[DFT-HSE06] WMoS6 (space group P3m1): calculated E_gap = 0.5 eV
[LAK] Sr2CuO2Cl2 (space group I4/mmm), on the lattice of Ca2CuO2Cl2: calculated E_gap = 0.0 eV [experiment: unstrained Sr2CuO2Cl2 (I4/mmm): optical gap = 2.0 eV (roughly, at the peak of the charge-transfer exciton, at an unstated temperature, from the optical absorption spectrum)]
[TASK] H4CuO2Cl2 (space group Pmna), at 2.5 GPa: calculated E_gap = 1.1 eV
[DFT (LDA)] layered perovskite Sr2RuO4 (space group I4/mmm): calculated E_gap = 0.0 eV